First-principles data

[PBEsol] SiSn [Cm], ε_biax = +1% in the (100) plane: volume = 27.2 Å³/atom
[PBE+D3(BJ)] ZnGeN2 [R3m]: shear modulus (Hill average) = 75.70 GPa, Young's modulus (Hill average) = 195.4 GPa, elastic constant C11 = 273.7 GPa, elastic constant C12 = 114.0 GPa, elastic constant C13 = 78.86 GPa, elastic constant C33 = 309.1 GPa
[PET-OMat-S (machine-learned potential)] NiW [Pmm2], ε_biax = -0.5% in the (001) plane: volume = 13.4 Å³/atom
[TPSS] NaMnO2 [P-1] (remark: doubtful): hole mass (harmonic mean over directions) = 2.578 m_e
[rev-vdW-DF2] AlB3As4 [Imm2]: formation energy = 0.21 eV/atom
[PBE] marcasite-type RuSb2 [Pnnm], +1.5% biaxial strain in the (100) plane (remark: doubtful: the gap is so narrow that the bands may be crossed or inverted): calculated smallest direct gap = 0.469 eV; vs measured: unstrained RuSb2 (orthorhombic marcasite-type, Pnnm): smallest direct gap 0.79 eV (single crystal, along c, infrared reflectivity)
[MACE-MPA-0 (machine-learned potential)] Ru4Ni4Ge3Si5 [Pm]: bulk modulus = 166 GPa
[rev-vdW-DF2] NiCoN2Cl2 [Amm2], on the lattice of NiZnN2Cl2: net magnetic moment = 0.08 μB/atom